DFT results

According to PBEsol, the (10-10) surface of PdTe2 (P-3m1) (10.5 Å film) (remark: doubtful) has a density of states within about 0.2 eV of the Fermi level of 0.293 states/eV per atom.
At the HSE06@PBE level, the (11-20) surface of SiGe3 (R3m) (8.0 Å film, hydrogen-capped) shows an electron affinity of 3.16 eV.
According to HSE06@PBE, a sheet of 1T-HfSe2 (P-3m1) (1 layer) has a computed smallest direct gap of 2.420 eV. In the lab, bulk HfSe2 (1T, P-3m1) shows a smallest direct gap of 2.02 eV (reflectivity).
According to PBEsol, monoclinic HfO2 (P2_1/c) has a shortest distance between two atoms of 2.041 Å.
According to SCAN, a sheet of WMoTe4 (Pm) (2 layers) (remark: doubtful: it includes the strain energy of another functional's geometry) has a cleavage energy of -0.05 J/m2.
According to PBE, the (010) surface plane of PdTiSi2 (P2_1/m) (7.1 Å film) has a density of states within about 0.2 eV of the Fermi level of 0.644 states/eV per atom.
At the PBE level, SnO2 (P3_221) shows a volume of 18.3 Å³/atom. Measurements on SnO2 (P42/mnm) find a volume of 11.92 Å³/atom (diffraction).
According to r²SCAN, the (0001) surface plane of SnMn3 (P6_3/mmc) (4.2 Å film) has a net magnetic moment of 2.66 μB/atom.